1. CrWN2 in P-3m1, -1% uniaxial strain along [0001]: PBEsol (remark: doubtful) mean lateral strain ε_lat 0.267 %
2. AgCs2AsBr6 in No. 123: PET-MAD-S 1.6 (machine-learned potential) formation energy -1.24 eV per atom
3. GaAl4BN6 in Cm, at 9 GPa: PET-OMat-S (machine-learned potential) cell volume per atom 9.6 Å³/atom
4. VInBa2O6 in No. 123: PBEsol cell volume per atom 13.4 Å³/atom
5. Mo2W3N5 in No. 8, -0.5% equibiaxial strain in (100): WC electronic DOS in a window of about ±0.2 eV centered on the Fermi energy 0.513 states/eV per atom
6. CsCl-type RbI in Pm-3m: PBEsol (remark: without LO-TO splitting) maximum zone-center phonon frequency (no LO-TO splitting) 62 cm^-1 [experimental value: RbI (Fm-3m): highest zone-centre phonon = 76 cm⁻¹ (film, far-infrared transmission)]
7. CdLiCsF4 in No. 123: PBE cell volume per atom 20.9 Å³/atom
8. ZnTe: PBEsol cell volume per atom 28.0 Å³/atom [experimental value: volume = 28.22 Å³/atom (diffraction)]